CHGNet 0.3.0 (machine-learned potential) predicts that a sheet of ordered MoSeTe0.5S0.5 has a lowest optical phonon at the zone centre (negative if imaginary) of 50.99 cm⁻¹. PET-OMAD-S (machine-learned potential) gives K (Im-3m) a volume of 70.6 Å³ per atom. When K (Im-3m) is measured, the volume is 72.23 Å³/atom (78 K, diffraction). LDA predicts that ordered Mg0.4Zn0.6O (Cm, #8) (+1% strain applied along the [100] axis) has a longest distance from Zn to its first shell of neighbours of 1.963 Å and a mean transverse strain of -0.308 %. WC predicts that NaTlZn2F6 (Pmm2) has a calculated smallest direct gap of 4.241 eV. GW (G0W0 from PBE) predicts that ordered W0.5Mo0.5Te0.5Se1.5 (P1, #1) has a calculated smallest direct gap of 1.527 eV. PET-OMat-S (machine-learned potential) gives AuSnTeSe (R3m) a volume of 25.7 Å³ per atom. r2SCAN gives ZrO2 (P42/nmc) a mean electron mass of 0.83 electron masses. PW91 gives Sr2N (R-3m, #166) a density of states within about 0.2 eV of the Fermi level of 0.330 states/eV per atom and a mean Fermi velocity of 4.594 10⁵ m/s. revPBE predicts that anatase TiO2 (I41/amd) (-1% uniaxial strain along [001]) has a lowest optical phonon at the zone centre (negative if imaginary) of 85.13 cm⁻¹. PET-OMAD-S (machine-learned potential) predicts that Ga3PAs2 (P63mc) has a volume of 21.8 Å³ per atom. PBE gives ordered NaCl0.5Br0.5 (R-3m, #166) a lattice constant a of 4.139 Å, a lattice constant c of 20.30 Å, a density of 2.669 g/cm³, a mean distance to the nearest neighbour of 2.904 Å, a shortest distance from Br to its first shell of neighbours of 2.978 Å and a longest distance from Br to its first shell of neighbours of 2.978 Å. AM05 gives MnAu2 (I4/mmm, #139) (+1.5% (001) biaxial strain) a net moment of 1.32 μB per atom. As measured, unstrained MnAu2 (tetragonal, I4/mmm) has a saturation moment per atom of 1.16 μB (in a saturating field, field-induced ferromagnetic state, extrapolated to infinite field and 0 K, magnetization). PBE+D4 gives a sheet of LiBr (both in-plane lattice constants changed by +0.8%) an ionization potential of 7.28 eV. PET-MAD-S 1.6 (machine-learned potential) gives Pb2SnS2Se (Imm2, #44) an energy of formation of -0.60 eV per atom. r2SCAN+D4 predicts that MgB2H8 (P4_2nm, #102) (under biaxial strain of +1% in the (100) plane, other dimensions fixed) has a mean electron mass of 0.60 electron masses. LDA predicts that Ge5SiN8 (I-4) (remark: doubtful) has a hole mass (harmonic mean over directions) of 1.397 m_e. GW (G0W0 from PBE) predicts that SnSiC2 (P63mc) has a calculated band gap of 1.71 eV. PBE+D3(BJ) gives ordered In0.5Ga0.5S0.5Se0.5 (P-6m2, #187) (uniaxial ε_[1-100] = -3%, ε_⊥ = 0) an energy relative to the unstrained cell of 6.241 meV/atom and a uniaxial stress, positive in tension of -2.588 GPa. PBEsol gives L12 TiPt3 (Pm-3m) (-1.2% biaxial strain in the (001) plane) a density of states within about 0.2 eV of the Fermi level of 0.427 states/eV per atom, a mean Fermi velocity of 2.671 10⁵ m/s, an energy relative to the unstrained cell of 5.471 meV/atom and a mean in-plane stress, positive in tension of -5.001 GPa. r2SCAN predicts that ScAu2 (P6/mmm, #191) (3 GPa) has a calculated band gap of 0.00 eV. PET-MAD-S 1.6 (machine-learned potential) predicts that ordered Mg0.5Zn0.5Se (R3m, #160) (-0.75% (0001) biaxial strain) has an energy relative to the unstrained cell of 0.877 meV/atom and a mean in-plane stress, positive in tension of -0.784 GPa. PBE gives HfSnO4 (Cmmm, #65) a volume of 12.7 Å³ per atom. PET-OMAD-S (machine-learned potential) predicts that ordered InP0.25Sb0.75 (Pmm2, #25) has a volume of 32.0 Å³ per atom. PBEsol predicts that Ba4Bi3 (I-43d, #220) has a volume of 41.7 Å³ per atom. In the lab, it shows a volume of 41.94 Å³/atom (diffraction).